Simulation summary

compound; space group; system; method; remark; result; experimental value
Mg4ZnO5; #12; -; MACE-MPA-0 (machine-learned potential); without LO-TO splitting; ω_max(Γ) 546 cm-1; -
In2Ga3P4As; #44; -; revPBE; -; hole conductivity effective mass (directional harmonic mean) 0.155 mₑ; -
HfSnS2Se2; #10; ε_biax = +1.5% in the (100) plane; PBE+D3(BJ); -; lowest optical-branch frequency at the BZ center (negative for an imaginary mode) 43.79 cm-1; -
ZrSn2S6; -; atomically thin sheet, biaxial in-plane strain ε = -1%; GGA-PBE; -; calculated minimum direct band gap 1.339 eV; -
ScZnInO4; #160; -; DFT-LDA; -; atomic volume 12.3 Å^3/atom; -
PbTiO3; #221; -; r²SCAN+SOC; doubtful; electron effective mass m* 0.69 mₑ; -
sinoite (Si2N2O); -; -; PET-OMat-S+D3(BJ) (machine-learned potential); -; atomic volume 11.9 Å^3/atom; volume = 11.82 Å³/atom (diffraction)
FePt2Ni; #65; ε_biax = +2% in the (001) plane; GGA-PBE; -; "electronic DOS in a window of about ±0.4 eV centered on the Fermi energy 1.171 states/eV per atom; maximum spin magnetic moment on a single atom 2.955 Bohr magnetons"; -
MnFe2; #164; ε_biax = -3% in the (0001) plane; WC; -; calculated band gap 0.00 eV; -
TaNbP2; #5; atomic ordering with Imm2 symmetry; WC; doubtful; calculated band gap 0.00 eV; -
Ga3PAs2; #156; -; GFN1-xTB (tight binding); without LO-TO splitting; ω_max(Γ) 312 cm-1; -
PdCoGeSi; #99; -; GGA-PBEsol; -; "ρ 8.344 g/cm³; avg. NN distance r_NN 2.416 Å; cell parameter a 3.253 Å; cell parameter along the c axis 5.005 Å; mean distance d_avg of the 10 nearest atoms from the Co site 2.616 Å"; -